First-principles data

## MoSTe, sheet, -1% biaxial strain in its plane
r²SCAN results
energy difference ΔE with respect to the unstrained lattice: 3.068 meV atom⁻¹
mean in-plane 2D stress (positive = tensile): -1.415 N/m

## MoReS2Se2 (P-6m2, hexagonal), (0001)-plane biaxial strain: -1%
PBE+D3(BJ) results
volume per atom: 18 Å3/atom

## Hf2Ni (I4/mcm, tetragonal)
LDA results
volume per atom: 17 Å3/atom
measured: volume = 17.95 Å³/atom (diffraction)

## Ba2ZrMoO6 (Fm-3m, cubic), -3.6% strain applied along the [111] axis
GGA-PBEsol results
lattice parameter a: 8.174 angstrom
mass density: 6.794 g cm⁻³
average nearest-neighbor distance: 2.170 angstrom
shortest Zr–neighbor distance in the first coordination shell: 2.094 angstrom
longest Zr–neighbour distance in the first coordination sphere: 2.094 angstrom
mean ε_trans: 1.121 %

## HfGe2SiO8 (Pmmm)
GGA-PBE results
CBM effective mass: 0.30 m₀

## CrPSe4, sheet, +1.2% biaxial strain in its plane
PET-OMat-S (machine-learned potential) results
energy difference ΔE with respect to the unstrained lattice: 1.859 meV atom⁻¹
mean in-plane 2D stress (positive = tensile): 0.650 N/m

## In (I4/mmm)
r²SCAN+SOC results
near-Fermi-level density of states (DOS, window half-width ≈ 0.2 eV): 0.410 states/eV per atom
average band velocity magnitude at E_F: 15.88 10⁵ m/s

## HfSnO4 (Cmmm, orthorhombic), (001)-plane biaxial strain: -2.25%
GGA-PBEsol results
energy difference ΔE with respect to the unstrained lattice: 14.48 meV atom⁻¹
average in-plane stress (σ_xx + σ_yy)/2 (tensile > 0): -8.242 GPa

## ordered Ge0.5Si0.5O2 (I4_1md, tetragonal)
SevenNet-0 (machine-learned potential) results
formation energy from the elements: -2.1 eV atom⁻¹

## WMoS4 (P-6m2), +3% uniaxial strain along [11-20], other dimensions held
GFN1-xTB (tight binding) results
remark: doubtful: it relaxed to a cell whose proportions differ from the given one's by over 8%
energy difference ΔE with respect to the unstrained lattice: 7.935 meV atom⁻¹
σ_uniaxial (tensile > 0): 4.733 GPa

## GeSiN2O (Cm, monoclinic), +1.5% strain applied along the [010] axis
GGA-PBE results
computed direct gap E_g,dir: 3.314 eV

## CoMn (Pmmn, orthorhombic)
GGA-PBEsol results
volume per atom: 10 Å3/atom

## MgGdSn (Pnma, orthorhombic)
PBE+U results
lattice parameter a: 7.623 angstrom
lattice parameter b: 4.558 angstrom
lattice constant c: 9.018 angstrom

## aluminium antimonate (AlSbO4) (P3_121, trigonal), (0001)-plane biaxial strain: +1.5%
HSE06@PBE results
computed electronic band gap: 4.4 eV

## TiTa5Al2C4 (P3m1, trigonal), -2.4% strain applied along the [11-20] axis
GGA-PBE results
computed electronic band gap: 0.0 eV

## ZrTi9Ge6 (Amm2), at 3 GPa
r²SCAN results
computed electronic band gap: 0.0 eV